Calculated properties

hybrid DFT (HSE06) gives LiFeAlH$_{6}$ in P6$_{3}$, hexagonal a calculated VBM–CBM gap of 3.50 eV. r2SCAN+U predicts that BaCrF$_{7}$ in P2$_{1}$/c, monoclinic has a density of 4.19 g/cm3, an energy relative to the most stable decomposition products of 16 meV per atom and a N(E$_{F}$) of 0.47 per eV per atom. derived from the RPA on formation and cohesion (on r2SCAN's orbitals) gives monoclinic ZrO$_{2}$ a formation energy per oxygen atom in the random phase approximation of -5.54 eV. DFT (r2SCAN) predicts that Ti$_{3}$Zn$_{3}$C in Fd$\bar{3}$m, cubic has a density of 6.15 g/cm3, an energy relative to the most stable decomposition products of -11 meV per atom, a cohesive energy of 4.25 eV per atom and a N(E$_{F}$) of 0.52 per eV per atom. DFT (r2SCAN) gives the (211) ScNi$_{4}$As$_{2}$ surface in P4$_{2}$/mnm, tetragonal (non-spin-polarized) an E$_{surf}$ of 1.47 J/m2. hybrid DFT (HSE06) predicts that SnV$_{2}$O$_{7}$ in Pa$\bar{3}$, cubic has a calculated minimum direct band gap of 4.28 eV. DFT (r2SCAN) predicts that the (111) Ti$_{2}$TaGe$_{2}$ surface in P4/mbm, tetragonal has an E$_{surf}$ of 2.07 J/m2. DFT (r2SCAN) gives ZrSiO4 in I41/amd a heat of formation of -3.42 eV per atom. Experimentally, it has a formation enthalpy of -2033.4 kJ/mol, or -3.5125 eV/atom (zircon). the RPA on formation and cohesion (on r2SCAN's orbitals) predicts that B2 YRh in Pm$\bar{3}$m, cubic has a cohesive energy in the random-phase approximation of 5.85 eV per atom and an energy of formation from the elements within the RPA of -0.89 eV per atom. As measured, it has a formation enthalpy of -152 kJ/mol, or -0.789 eV/atom. DFT (r2SCAN) gives Fe5CoGa2 in R3m (remark: the crystal is unstable) an energy released in the reaction with solid sulfur of 2.587 eV per S atom. r2SCAN+rVV10 gives Ba(C$_{6}$H$_{4}$O$_{2}$N)(NO$_{3}$) in P$\bar{1}$, triclinic a density of 2.62 g/cm3, an energy relative to the most stable decomposition products of 395 meV per atom and a cohesive energy of 5.22 eV per atom. r2SCAN+DMFT at 1200 K with no U on the anions gives MnSnF$_{6}$ in R$\bar{3}$, rhombohedral (double counting: following, bands: r2scan, kelvin: 1200) a smaller of the magnetic-ion shares of the valence and conduction band edge states in DMFT, taken as 0 when no gap exists or a wide band sets it of 0.00 %. r2SCAN+rVV10 predicts that MgZnTe$_{2}$ in P$\bar{4}$m2, tetragonal has a bulk modulus B$_{0}$ of 45 GPa. DFT (r2SCAN) gives Na$_{2}$CdSiO$_{4}$ in I$\bar{4}$2m, tetragonal a heat of formation of -2.19 eV per atom. DFT (r2SCAN) predicts that the (100) Ti$_{4}$Cr$_{2}$Ge$_{5}$ surface in Ibam, orthorhombic has an electron work function of 4.44 eV. the RPA on the volume (on r2SCAN's orbitals) gives SbTe in P$\bar{3}$m1, trigonal a V$_{0}$ (RPA) of 32.00 Å^3/atom. r2SCAN+rVV10 predicts that CaLaCr$_{2}$O$_{6}$ in Pmn2$_{1}$, orthorhombic has a maximum on-site magnetic moment of 1.96 μB, a μ_0M_s of 0.00 T and a ferromagnetic stabilization energy relative to the lowest competing magnetic order of -38 meV per magnetic atom. r2SCAN+U gives the (110) Mg$_{2}$MnF$_{6}$ surface in P4$_{2}$/mnm, tetragonal an E$_{surf}$ of 0.68 J/m2. DFT (r2SCAN) predicts that the (311) half-Heusler TiPdSn surface (remark: may be polar) has an E$_{surf}$ of 1.66 J/m2. r2SCANh predicts that Cs2PdH6 in Fm-3m has a volume of 20.2 Å^3/atom. DFT (r2SCAN) predicts that Ce$_{6}$Mg$_{23}$Si in Fm$\bar{3}$m, cubic has a density of 3.06 g/cm3, an energy relative to the most stable decomposition products of -20 meV per atom, a cohesive energy of 2.39 eV per atom and a N(E$_{F}$) of 0.66 per eV per atom. DFT (r2SCAN) predicts that TiVGaC in P6$_{3}$mc, hexagonal has a mean linear thermal expansion coefficient at 300 K within the full quasi-harmonic approximation (r2SCAN) of 8.2 ppm/°C, a fraction of the positive contribution to thermal expansion canceled by modes with negative Grüneisen parameters at 300 K (r2SCAN) of 0.00 %, a lowest linear thermal expansion coefficient in any direction at 300 K (r2SCAN) of 5.2 ppm/°C and a largest principal thermal expansion coefficient at 300 K calculated with r2SCAN of 9.2 ppm/°C. r2SCAN+rVV10 gives the (102) Cu$_{3}$AsTe$_{4}$ surface in I$\bar{4}$2m, tetragonal an E$_{surf}$ of 0.44 J/m2. PBEsol+DMFT at 600 K with a fixed double counting gives Ca$_{3}$Pd$_{7}$C$_{2}$ in R$\bar{3}$m, rhombohedral a smaller of the magnetic-ion shares of the valence and conduction band edge states in DMFT, taken as 0 when no gap exists or a wide band sets it of 0.00 %.